According to GGA-PBEsol, the Ta2RuPt(001) surface (C2/m, #12) (4.8 Å thick) has a vacuum work function of 5.0 eV.

At the rVV10 level, a two-dimensional (2D) nanosheet of SnZnSe2 (P6_3mc, #186) (2 ML) (remark: doubtful) shows an ionization potential (IP) of 6.2 eV.

At the HSE06 hybrid DFT level, Sr2Pd3ZnAlGa3 (Cm, #8) shows an average DOS within approximately ±0.4 eV of the Fermi level of 0.437 states/eV per atom and a ΔH_mix relative to Sr2Pd3ZnGa4 (P-4m2) and Sr2Pd3ZnAl4 (P-4m2) of -1.006 meV/atom.

At the r2SCAN+D3(BJ) level, Br_Se (site 2 of 4) in Ta7Se12 (C2/m, #12) (1 in every 24 substituted) shows an average DOS within approximately ±0.4 eV of the Fermi level of 0.436 states/eV per atom.

According to r2SCAN meta-GGA, P substituting for Se in Cd5Se2Te3 (Cm) (1 in 6) has a unit cell dimension a of 7.784 Å, a b-axis lattice constant of 22.56 Å, a c lattice constant of 4.487 Å, a mean dopant–neighbour distance over the 4 closest atoms of 2.509 Å and a relative change in volume per atom of -0.982 %.

At the HSE06 hybrid DFT level, As substituting for O (site 3 of 3) in Li3ScB2O6 (P21/c) (1 in 24) shows a calculated maximum gap around the Fermi energy of 2.483 eV, a calculated ε(lowest unoccupied) − ε(highest occupied) of 1.673 eV, a total magnetic moment per cell of 1 μ_B and a largest on-site spin moment of 0.390 μ_B.

At the optB86b-vdW level, the Sc5Ir4Pd(110) surface (P4/mmm, #123) (8.9 Å thick) shows a vacuum work function of 4.2 eV.

According to PET-OMat-S (machine-learned potential), the Co2Pd2Ni(11-20) surface (R3m, #160) (6.5 Å thick) has a specific surface energy of 1.7 J m⁻².

At the PET-OMat-S (machine-learned potential) level, CrZrCN (R3m) (remark: not the ground state) shows an atomic volume of 11 Å³ per atom.

At the LAK level, Sb_Se in MgZnSeTe (R3m, #160) (1 in every 7 substituted) (remark: doubtful: it includes the strain energy of another functional's geometry) shows a substitution energy E_sub of 3.1 eV.

According to HSE03, the Cs2IrFCl5(100) surface (I4mm, #107) (10.7 Å thick) has a magnetic moment of 0.1 Bohr magnetons per atom.

At the HSE06 hybrid DFT level, AlPS3Se (P1, #1) shows a calculated maximum gap around the Fermi energy of 3.123 eV and a calculated ε(lowest unoccupied) − ε(highest occupied) of 3.123 eV.

At the HISS+SOC level, the (010) surface of WRuCu2Al6 (Amm2) (6.4 Å film) (remark: doubtful) shows an average DOS within approximately ±0.2 eV of the Fermi level of 0.366 states/eV per atom.

At the PBEsol+DMFT level, P_C in dichromium carbide (Cr2C) (R-3m, #166) (25% P-doped) shows a largest lasting magnetic moment of any d shell in the paramagnetic regime of 0.384 μ_B and a largest instantaneous d-electron local moment of 2.013 μ_B.

According to HSE06 hybrid DFT, a (10-10)-cut slab of Rh2In2Sn (roughly 8 angstroms thick, using the ordered phase's crystallographic axes) has a calculated bandgap energy of 0.0 eV.

According to HSE06 hybrid DFT, Mg_In in Zr2InC (R-3m, #166) (1 in every 7 substituted) has an average DOS within approximately ±0.4 eV of the Fermi level of 0.290 states/eV per atom.

According to MACE-MPA-0 (machine-learned potential), Ti2Mo6Al (C2/m, #12) has a Hill shear modulus of 81.52 GPa, a Young's modulus (Voigt–Reuss–Hill average) of 218.1 GPa, a Poisson's ratio (Hill) of 0.338, a longitudinal wave speed cL in a polycrystal of 6.377 km s⁻¹, a vt (polycrystal) of 3.158 km s⁻¹ and an elastic Debye temperature θD of 420.9 K.

According to r2SCAN meta-GGA, the Au4InSi(100) surface (P-1, #2) (4.5 Å thick) (remark: doubtful: it includes the strain energy of another functional's geometry) has a specific surface energy of 0.7 J m⁻².

According to GGA-PBEsol, MgAu2Ga (P63/mmc) has an atomic volume of 18 Å³ per atom. When it is measured, the volume is 17.91 Å³/atom (297 K, diffraction).

According to PBEsol+DMFT, neutral V_Ta (next to 3 Al, 3 Fe, 9 Mn and 1 Ta) in Ta3Mn7FeAl (P3m1, #156) (simulation box of 36 atoms) has a largest lasting magnetic moment of any d shell in the paramagnetic regime of 0.909 μ_B and a largest instantaneous d-electron local moment of 2.250 μ_B.

According to HSE06 hybrid DFT, the (001) surface of Ba2Mg2ScBi4 (C2/m) (14.4 Å film) has a calculated bandgap energy of 0.0 eV.

At the DFT-LDA level, MgCd2Y3PtCu2 (Amm2) (remark: doubtful: it includes the strain energy of another functional's geometry) shows a ΔH_mix relative to Mg3Y3PtCu2 (P-62m) and Cd3Y3PtCu2 (P-62m) of -8.049 meV/atom.

At the optPBE-vdW level, Ti8Ta (I4/mmm, #139) shows an average DOS within approximately ±0.2 eV of the Fermi level of 1.673 states/eV per atom.

At the HSE06 hybrid DFT level, a neutral Pd vacancy (next to 2 As and 2 Ge) in La2Pd4Ge3As (P4mm) (30-atom cell) shows an average DOS within approximately ±0.4 eV of the Fermi level of 0.384 states/eV per atom.